In the lab, Ti (P63/mmc) shows a volume of 17.64 Å³/atom (diffraction). spline MEAM (force field) predicts that omega-titanium has a volume of 17.2 A^3/atom.
DFT (PBE) predicts that AlGaPSb (P3m1) has an enthalpy of formation of -0.24 eV/atom.
DFT-LDA predicts that AlB₃N₃P (Pmm2) (at 4.5 GPa) (remark: doubtful) has a m_h* (harmonic average over directions) of 0.462 m₀.
DFT (PBE) predicts that tau-manganese aluminum has a volume of 13.2 A^3/atom.
PBE+U predicts that SrCr2O4 (Pmn21) has a calculated lowest unoccupied minus highest occupied band energy on the Brillouin-zone sampling grid (can exceed the band gap, 0 if smaller than 0.1 eV) of 3.41 eV.
DFT (PBEsol) predicts that NbO₄V (P4̄2₁m) (on the lattice of TaNbO4) has a net magnetization of 0.33 μB/atom.
Experimentally, CaO (Fm-3m) at ambient pressure has a band gap of 6.9 eV (direct, from optical data). GW (G₀W₀@LDA) predicts that rock-salt CaO (Fm-3m) (at 8 GPa) has a calculated band-gap energy of 6.14 eV.
HSE06@PBE predicts that O₆Pb₂SnZr (Pmm2) (-0.75% uniaxial strain along [100]) (remark: doubtful: the k-points may have missed a band edge, or a crossing of bands) has a calculated band-gap energy of 3.94 eV.